Calculated properties

In experiments on LaH2 (Fm-3m), the bulk modulus is 66.7 GPa (at room temperature, by high-pressure x-ray diffraction). GGA-PBEsol gives cubic lanthanum dihydride a bulk modulus of 67 GPa.